Computed values

[r2SCAN+D3(BJ)] CaZnAsI in R-3m, +3.6% shear strain between [1-100] and [0001]: harmonic average of the effective mass of holes over crystal directions = 0.320 m_e, strain energy E_s = 0.784 meV atom⁻¹, shear stress τ = 0.227 GPa
[r²SCAN] titanite-type CaSi2O5 in No. 15: volume per atom = 10.1 Å³/atom [expt.: volume 10.00 Å³/atom (diffraction)]
[HSE06] Y3Ni4Si4 in No. 71: formation energy per atom = -0.82 eV atom⁻¹
[HSE06+D3(BJ)] C6H9N3S2 in No. 4, (001) in-plane biaxial strain of -1.5% (remark: doubtful: the cell isn't fully relaxed): calculated E_g (direct) = 2.708 eV, harmonic average of the effective mass of holes over crystal directions = 2.219 m_e, strain energy E_s = 0.268 meV atom⁻¹, mean in-plane normal stress in the tension-positive convention = -0.247 GPa
[TM] La3Cu in Imm2 (remark: doubtful: it includes the strain energy of another functional's geometry): formation energy per atom = 0.02 eV atom⁻¹
[PBEsol] ScGaN2 in Cm (remark: doubtful): CBM effective mass = 0.27 m_e
[PBEsol] WFeCo6 in No. 139, lattice fixed to that of WFeIr6: average DOS within approximately ±0.4 eV of the Fermi level = 1.587 states/eV per atom, electron spin polarization in an energy window around E_F = -42.27 %, VRH shear modulus G = 49.92 GPa, Young's modulus (Voigt–Reuss–Hill average) = 104.9 GPa, maximum local spin moment = 3.235 μB, ν_VRH = 0.050
[r²SCAN] Sc6Cu2Ga3Sn in No. 107: average DOS within approximately ±0.4 eV of the Fermi level = 0.643 states/eV per atom
[PBEsol] Rh6Pt in No. 12, [010] axis strained uniaxially by +1.6%: volume per atom = 13.8 Å³/atom
[r2SCAN-L] Na2SiMoN4 in I-4: volume per atom = 13.4 Å³/atom
[HSE06] MgPb3Sn2S6 in P3m1, on the lattice of MgPb3Sn2Se6: calculated E_gap = 1.36 eV
[LDA] Lu4Co2NiZn in No. 166: average DOS within approximately ±0.2 eV of the Fermi level = 0.707 states/eV per atom